AcCl3 (P63/m): theory against experiment

Lattice constant c
- calculated, DFT-r2SCAN: 4.567 Å
- expt.: 4.56 Å (Y(OH)3 type)

Lattice constant a
- calculated, DFT-r2SCAN: 7.71 Å
- expt.: 7.63 Å (Y(OH)3 type)
- expt.: 7.64 Å (hexagonal)

Density
- calculated, r2SCANh: 4.72 g/cm³
- calculated, r2SCAN+rVV10: 4.84 g/cm³
- calculated, DFT-r2SCAN: 4.71 g/cm³
- expt.: 4.81 g/cm³ (printed as specific gravity)

Volume
- calculated, r2SCANh: 29.3 Å³/atom
- calculated, r2SCAN+rVV10: 28.59 Å³/atom
- calculated, DFT-r2SCAN: 29.38 Å³/atom
- calculated, r2SCAN+D4: 28.59 Å³/atom
- calculated, PET-OMat-S (machine-learned potential): 29.7 Å³/atom
- calculated, DFT-PBEsol: 28.14 Å³/atom
- expt.: 28.74 Å³/atom (diffraction)